Computed values

Compound	Symmetry	Case	Theory	Remark	Refr. index	Refractive index anisotropy (Δn)	lab value
orthorhombic PbCsBr₃	Pnma	-	BLYP	of the electrons alone, at long wavelengths	2.00	0.0153	-
Si	-	-	B3LYP	of the electrons alone, at long wavelengths	3.30	0.000	refractive index = 3.4 (infrared)
kyawthuite (BiSbO₄)	-	geometry optimized at the r²SCAN-D4 level	r²SCAN	of the electrons alone, at long wavelengths	2.23	0.106	-
rocksalt CoO	Fm3̄m	-	HSE	of the electrons alone, at long wavelengths	2.22	0.000	refractive index = 2.33 (B1, at 589 nm)
rocksalt PbSe	Fm3̄m	geometry optimized at the r²SCAN-D4 level	r²SCAN	of the electrons alone, at long wavelengths	4.17	0.000	refractive index = 4.6 (at 3000 nm)
1T-ZrS2	P-3m1	on the r2SCAN+rVV10 structure	r²SCAN	of the electrons alone, at long wavelengths	2.84	0.840	refractive index = 1.74 (along c)
Ag2Mo2O7	P-1	-	revPBE+D3	of the electrons alone, at long wavelengths	2.42	0.304	-
α-Al₂O₃	R3̄c	-	PBE0	of the electrons alone, at long wavelengths	1.74	0.00558	refractive index = 1.77 (sapphire, visible), size of the birefringence = 0.008 (sapphire, single crystal, at 1053 nm)
m-GaTe	-	-	r²SCAN	of the electrons alone, at long wavelengths	2.80	0.530	-
chalcopyrite CdSnP2	I-42d	-	LDA	of the electrons alone, at long wavelengths	3.67	0.0811	refractive index = 3.1 (chalcopyrite, at 1600 nm)
trigonal N₆H₂₄Sb₄S₃O₁₂F₁₂	P3	-	B3LYP	it relaxed far from the starting structure; of the electrons alone, at long wavelengths	1.52	0.0100	-
tetragonal MoBaO₄	-	-	BLYP	of the electrons alone, at long wavelengths	1.83	0.0132	-
B2 TlCl	-	-	BLYP	of the electrons alone, at long wavelengths	2.13	0.000	refractive index = 2.198 (cubic, at 750 nm)
scheelite GdLiF₄	-	-	HSE	of the electrons alone, at long wavelengths	1.49	0.0338	-
Ba3NiTa2O9	P-3m1	-	B3LYP	of the electrons alone, at long wavelengths	2.08	0.0149	-
perovskite MnRbF₃	Pm3̄m	-	PBE+D3	of the electrons alone, at long wavelengths	1.63	0.000	refractive index = 1.478 (at 589 nm)
fluorite CdF₂	Fm3̄m	geometry optimized at the r²SCAN-D4 level	r²SCAN	of the electrons alone, at long wavelengths	1.63	0.000	refractive index = 1.56 (at 589 nm, 298 K)
cubic LiI	-	-	B3LYP	of the electrons alone, at long wavelengths	1.91	0.000	refractive index = 1.96 (at 470 nm, Eu-activated)
Li2SO4·H2O	P21	-	PBE+D3	of the electrons alone, at long wavelengths	1.51	0.0389	refractive index = 1.477 (monoclinic, at 589 nm, middle principal value), size of the birefringence = 0.024 (single crystal, at 1064 nm)
wolframite-type MgMoO4	P2/c	-	PBE0	of the electrons alone, at long wavelengths	2.04	0.218	MgMoO4 (C2/m): refractive index = 1.84 (powder, at 589 nm, greatest principal value, grain immersion in white light)
double perovskite TaYSr₂O₆	-	-	B3LYP	of the electrons alone, at long wavelengths	1.96	0.00901	-
orthorhombic NiBaF₄	Cmc2₁	-	PBE+U	of the electrons alone, at long wavelengths	1.58	0.0461	-
B4C	Cm	on the r2SCAN structure	r2SCAN with independent particles and HSE06's gap, at 589 nm	-	2.66	0.0557	B4C (trigonal, R-3m): refractive index = 3.231 (at 589 nm)
hexagonal InYO₃	P6₃cm	-	BLYP	of the electrons alone, at long wavelengths	2.10	0.0613	-